First-principles data

Pt4Si3Sr2(100) (space group I-4m2) (6.2 Å film) was studied in PET-OMAD-S (machine-learned potential), where its E_surf equals 1.18 J m⁻².

Within r2SCAN meta-GGA, barium incorporated on the lanthanum sublattice in AuLaPd2 (space group Pmma) (1 in 8) is found to have a lattice parameter along the a axis of 5.430 Å, a unit-cell parameter b of 4.372 Å, a lattice constant c of 7.023 Å, an average bond length at the dopant site (13 nearest neighbors) of 3.375 Å and a relative change in volume per atom of 1.220 %.

B19 AuTi martensite was studied in r2SCAN meta-GGA, where its lattice parameter along the a axis equals 4.603 Å, its unit-cell parameter b equals 2.975 Å and its lattice constant c equals 4.928 Å. In the lab, AuTi (Pmma) shows a = 4.632, c = 4.886 Å (orthorhombic Pmma, 300 K, x-ray diffraction, on the paper's own axes).

Nb2Mo3Si10 (space group Fmmm) was studied in HSE06 hybrid DFT, where its theoretical band-gap energy equals 0.00 eV.